DFT results

| compound | space group | system | theory | remark | result | lab value |
|---|---|---|---|---|---|---|
| AlGaN2 | P3m1 | -2.4% uniaxial strain along [0001] | DFT (PBEsol) | - | atomic volume 10.8 Å³ per atom | - |
| NbPd | P4/nmm | - | DFT (PBEsol) | - | D(E) averaged from about 0.2 eV below to about 0.2 eV above EF 0.784 states/eV per atom; average Fermi velocity 3.665 10⁵ m/s | - |
| orthorhombic arsenious sulfide | Pnma | - | CHGNet 0.3.0+D3(BJ) (machine-learned potential) | - | atomic volume 20.7 Å³ per atom | As2S3 (P21/c): volume 23.14 Å³/atom (diffraction) |
| monoclinic Ba₂LaNbO₆ | C2/m | +3% uniaxial strain along [010], other dimensions held | PET-MAD-S 1.6 (machine-learned potential) | - | total energy per atom referenced to zero strain 8.217 meV per atom; σ (uniaxial, tension positive) 5.279 GPa | - |
| LiBa2O6Br | Fm-3m | - | DFT (PBEsol) | without LO-TO splitting | ω_max(Γ) 612 cm^-1 | - |
| SrBi2O6 | P-31m | - | DFT (r2SCAN) | doubtful: two programs disagree under PBEsol | theoretical Eg 1.70 eV | optical gap 1.93 eV (diffuse reflectance) |
| Nb16AgAu | C2/m | - | PET-MAD-S 1.6 (machine-learned potential) | - | compression modulus 140 GPa | - |
| In2GaBP4 | I-42m | on the lattice of In2GaBAs4 | PET-OMAD-S (machine-learned potential) | - | Hill-averaged shear modulus GH 36.71 GPa; Young's modulus (Voigt–Reuss–Hill average) 87.25 GPa; single-crystal elastic constant C11 81.65 GPa; single-crystal elastic constant C12 26.19 GPa; single-crystal elastic constant C13 28.80 GPa; single-crystal elastic constant C33 89.77 GPa | - |
| monoclinic C₁₈H₈N₄Se₂ | C2/m | - | r2SCAN+D3(BJ) | - | formation enthalpy 0.12 eV atom⁻¹ | - |
| trigonal Nb₂GeSTe | P3m1 | - | DFT (LDA) | - | D(E) averaged from about 0.2 eV below to about 0.2 eV above EF 0.471 states/eV per atom | - |
| MnNi3S4 | P-43m | - | vdW-DF-C09 | - | softest optical mode frequency at q = 0 (negative if unstable) 102.3 cm^-1 | - |
| InScZnO4 | R3m | - | DFT (PBEsol) | - | conduction-band effective mass 0.26 m0 | - |